First-principles data

Within HSE06, elpasolite CLYB is found to have a theoretical least direct gap of 5.28 eV and a theoretical band gap with spin-orbit coupling of 5.16 eV. In experiments on it, the band gap is 5.7 eV. Within r²SCAN, chromium iron boride (Cr9FeB6) (I4/m, tetragonal) is found to have a shear modulus of 199 GPa and a Young's modulus of 467 GPa. Within r²SCAN, the Sc-Mg-Al compound ScMg2Al (Pmmm, orthorhombic) is found to have a bulk modulus of 59 GPa. RbCaF3 (Pm-3m) was studied in AFQMC on the volume (with the RPA's size correction), where its bulk modulus by AFQMC equals 58.3 GPa, its volume by AFQMC equals 17.65 Å³ per atom and its correction by AFQMC to the volume equals 0.2 %. Experimentally, RbCaF3 (Pm-3m) has a bulk modulus of 50 GPa (295 K, high-pressure neutron powder diffraction) and a volume of 17.56 Å³/atom (diffraction). Within the RPA on the bulk modulus (on r2SCAN's orbitals), the Zr-In-Sn compound ZrInSn (I41/amd, tetragonal) is found to have a bulk modulus by the RPA of 92 GPa. niobium chromium silicide (Nb4CrSi3) (I4/mcm, tetragonal) was studied in r²SCAN, where its volume equals 15.3 Å³/atom. Rb2AgNbSe4 (Fddd) was studied in HSE06, where its theoretical least direct gap equals 2.65 eV and its theoretical band gap with spin-orbit coupling equals 2.59 eV. Within r2SCAN with spin-orbit coupling in second variation, the Fe-Ni-Ga compound Fe3Ni4Ga (I4/mmm, tetragonal) is found to have an orbital moment of the most magnetic atom in r2SCAN of 0.041 μB.